DFT results

[HSE06 hybrid DFT] Cs2CdSe2 (Ibam): average volume per atom = 39 A^3/atom
[r2SCAN+D3(BJ)] hexachlorobenzene (perchlorobenzene): average volume per atom = 18 A^3/atom
[MACE-MPA-0 (machine-learned potential)] Tl2LiMnH6 (#164), under an applied pressure of 4 GPa: average volume per atom = 11 A^3/atom
[HSE06 hybrid DFT] NaLaIn2Cl6 (#146): average volume per atom = 33 A^3/atom
[CHGNet 0.3.0+D3(BJ) (machine-learned potential)] B3 beryllium telluride, -0.8% equibiaxial strain in (111): average volume per atom = 22 A^3/atom
[r2SCAN+rVV10] C3H6O (#14), under an applied pressure of 6 GPa: average volume per atom = 6 A^3/atom [experimental value: C3H6O (P21/c) at ambient pressure: volume = 8.25 Å³/atom (295 K, diffraction)]
[MACE-MPA-0 (machine-learned potential)] Mg3Ru2In2 (#166): average volume per atom = 18 A^3/atom
[r2SCAN meta-GGA] TiAl7 (#225), -1% equibiaxial strain in (001): average volume per atom = 16 A^3/atom
[PET-MAD-S 1.6+D3(BJ) (machine-learned potential)] TiSe5 (Cmcm), +1.2% biaxial strain in the (010) plane: average volume per atom = 25 A^3/atom
[DFT (PBEsol)] Li2HfSSe2 (C2/m): average volume per atom = 20 A^3/atom
[r2SCAN meta-GGA] Ir2Ni2Ge3Si (Pm): average volume per atom = 14 A^3/atom
[r2SCAN meta-GGA] RbAmO2F2 (#166) (remark: doubtful: the cells may be in different spin or electronic states, so their differences needn't come from the stated change): average volume per atom = 17 A^3/atom
[r2SCAN meta-GGA] tetragonal thallium indium telluride, -1% equibiaxial strain in (100): average volume per atom = 34 A^3/atom [experimental value: unstrained TlInTe2 (I4/mcm): volume = 32.38 Å³/atom (diffraction)]
[rev-vdW-DF2] Ge2SnSSe5 (#8): average volume per atom = 24 A^3/atom
[r2SCAN meta-GGA] PdNiAu6 (#139): average volume per atom = 16 A^3/atom
[HSE06+D3] CO2 (R-3m), at 0.5 GPa: average volume per atom = 14 A^3/atom [experimental value: CO2 (Pa-3) at ambient pressure: volume = 14.82 Å³/atom (150 K, diffraction)]
[r2SCAN meta-GGA] Zr2TiNbSi4 (Pm): average volume per atom = 16 A^3/atom
[DFT (PBEsol)] AlMo2Mn (F-43m) (remark: not the ground state): average volume per atom = 14 A^3/atom
[r2SCAN meta-GGA] TiMo3 (#166): average volume per atom = 16 A^3/atom
[LAK] V2SiAs2S2 (#187): average volume per atom = 18 A^3/atom
[DFT-LDA] AgCo2Sn4 (#166): average volume per atom = 19 A^3/atom
[DFT (PBEsol)] InGaAs2 (P3m1): average volume per atom = 25 A^3/atom
[PET-OMAD-S (machine-learned potential)] ordered Cd0.25Zn0.75Se0.75Te0.25 (#44): average volume per atom = 25 A^3/atom
[LDA+U] CuAg2N (C2/m): average volume per atom = 13 A^3/atom